Calculations on indium(II) oxide (InO) in R-3m with GGA-PBEsol yield a ρ of 7.12 g/cm^3, a ΔE vs. competing phases of 98 meV/atom and a density of states at the Fermi energy of 0.07 per eV per atom.
With r2SCAN with the gap of HSE06, with independent particles, we obtain for TiGe₂O₆ in P4₂/mnm a largest principal static electronic refractive index n(0) of 2.20 and a Wemple–DiDomenico oscillator energy of 8.4 eV.
With rev-vdW-DF2, we obtain for CS2 in Cmce a V/N of 25.5 A^3/atom.
With r2SCAN meta-GGA, we obtain for KRuH₃ in P6₃/mmc a calculated E_gap of 0.83 eV.
Calculations on Tl₂InTaS₂ in R3m with r2SCAN+rVV10, for the best-conducting or the mean polarisation (remark: above a zero of ε1 at 4.76 eV that is too damped to count) yield an Epl of the lowest plasmon mode (best-conducting or average polarization) of 11.00 eV.
With r2SCAN+U+rVV10, we obtain for CuTeCl₅ in P4/n a calculated E_gap of 0.94 eV.
Calculations on MgSi₁₆O₃₂ in P2/m with r2SCAN meta-GGA yield a V/N of 16.9 A^3/atom.
With r2SCAN meta-GGA, we obtain for ZnAlGeN₃ in I-42d a formation enthalpy of -0.75 eV per atom.
With GGA-PBEsol, we obtain for Pt₃Cu₂ZnH₂ in P4/mmm a ρ of 14.98 g/cm^3, a ΔE vs. competing phases of 40 meV/atom and a density of states at the Fermi energy of 0.25 per eV per atom.
With r2SCAN+U, we obtain for Cs₅CuNi₂Al₂O₁₀ in P1 a formation enthalpy of -1.83 eV per atom.
With Boltzmann equation in PET-MAD, on a structure that the potential relaxed and DFT didn't, with Pb's mass set to 137.3, we obtain for Pb2Sb2O7 in Ima2 (temperature: 300, mass of: Pb, mass: 137.3) a direction-averaged lattice thermal conductivity κ_lat at room temperature from the phonon BTE with a machine learning potential and one element's atomic mass altered of 1.49 W/m·K, a κL along the highest-κL direction with one element's mass modified (BTE, MLIP, 300 K) of 1.58 W/m·K, a phonon thermal conductivity κph in the lowest-κ direction at room temperature, from the Boltzmann equation with an ML potential and a modified mass for one element of 1.40 W/m·K, a ratio of maximum to minimum directional lattice thermal conductivity at room temperature from the Boltzmann transport equation with a machine learning potential and a modified atomic mass for one element of 1.13, a MLIP-BTE mean phonon thermal conductivity κph at room temperature with no isotopic disorder and the atomic mass of one element replaced of 1.49 W/m·K and a mean relative phonon linewidth at room temperature (BTE, machine-learning potential, one element's mass changed) of 3.84 %.
With HSE06 hybrid DFT, we obtain for Ge3AsTe3 in R3m a calculated direct gap Eg^dir of 0.50 eV.
With r2SCAN meta-GGA, we obtain for the (331) surface of Gd2Sn2O7 in Fd-3m (remark: may be polar) a surface energy γ of 1.55 J m-2.
Calculations on GeSi₂As in P-3m1 with r2SCAN+D4 yield a shear modulus G of 34 GPa and a Young's modulus of 82 GPa.
Calculations on TlCuF₆ in R-3 with r2SCAN+U yield a formation enthalpy of -1.79 eV per atom.
Calculations on LaCu₂P₂ in I4/mmm with r2SCAN with the coupling to phonons yield an electronic specific heat coefficient γ calculated with r2SCAN of 5.08 mJ/(mol K²).
Calculations on NaCuSb₂ in Pna2₁ (temperature: 300) with r2SCAN meta-GGA yield a c-axis lattice thermal conductivity at room temperature from the Boltzmann transport equation with r2SCAN of 1.21 W/m·K.
Calculations on the BiIn₂Te₄ (100) surface in I4/m with r2SCAN+rVV10 yield a surface energy γ of 0.31 J m-2.
Calculations on LaBi₂ in Cmce with r2SCAN meta-GGA yield a net magnetization of 0.00 μB/atom.
With r2SCAN+rVV10, we obtain for Y₂BiO₂ in Cmce a ρ of 6.95 g/cm^3, a ΔE vs. competing phases of -67 meV/atom, a cohesive energy of the solid of 6.36 eV per atom and a density of states at the Fermi energy of 0.10 per eV per atom.
With r2SCAN meta-GGA, we obtain for Ca₃Al₂Si₃O₁₂ in Ia-3d a calculated E_gap of 5.87 eV.
With r2SCAN meta-GGA, we obtain for Fe₂TaW₃O₁₂ in P-1 a V/N of 11.8 A^3/atom.
Calculations on LiCu₂Zn₂Al₇ in P4/mmm (spin-orbit: if heavy) with phonons alone in r2SCAN, at 300 K yield an intrinsic (phonon-limited) resistivity ρe-ph at room temperature (r²SCAN plus SOC correction, if any) of 7.74 μΩ·cm and an electronic mean free path ℓ at room temperature from r²SCAN, with any spin–orbit coupling correction included of 11.9 nm.
Calculations on the CaMg₈Ag₄ (112) surface in I4/mmm with r2SCAN meta-GGA yield a workfunction of 3.68 eV.
With r2SCAN+rVV10, we obtain for the Cs₂Pt₃HfTe₆ (0001) surface in R-3m a surface energy γ of 0.17 J m-2.
Calculations on CsRbHfWO₃(BO₃)₂ in Pna2₁ with r2SCAN meta-GGA (remark: without LO-TO splitting) yield a top zone-centre optical mode of 1410 cm⁻¹.
Calculations on ordered Cd₀.₂Zn₀.₈S in R3m with r2SCAN meta-GGA yield a ρ of 4.30 g/cm^3, a ΔE vs. competing phases of 21 meV/atom and a cohesive energy of the solid of 3.08 eV per atom.
With r2SCAN+rVV10, we obtain for KNaCuAsS₄ in I-4 a net magnetization of 0.00 μB/atom.
Calculations on Ag₂AlBSe₄ in I-4 with PBEsol, with HSE06's band energies yield an acoustic-phonon resistivity share ρac/ρ for electrons (nearest 5%) of 10 %, a momentum relaxation time τm of electrons of 63 fs, an electron mobility along the highest-mobility axis (full matrix elements) of 740 cm²/(V s), a magnitude of the thermoelectric power α for electron doping of 10¹⁸ cm⁻³ within that model of 250 μV/K, an electron density-of-states effective mass (HSE06) of 0.17 m_0 and a μe ⊥ c (tetragonal, trigonal or hexagonal) of 590 cm²/(V s).
With HSEsol, we obtain for AuSi₂AsP₂ in Cmc2₁ a high-frequency relative permittivity of 13.81, a min ω_opt(Γ) of 48 cm⁻¹ and a highest Γ-point phonon frequency including LO–TO splitting of 535 cm⁻¹.
With r2SCAN+rVV10, we obtain for InAsSe₃ in C2/m a calculated E_gap of 0.71 eV.
With r2SCAN meta-GGA, we obtain for gallium monosulfide (GaS) in Pnnm a V/N of 22.6 A^3/atom. In experiments on GaS (P63/mmc), the volume is 21.57 Å³/atom (diffraction).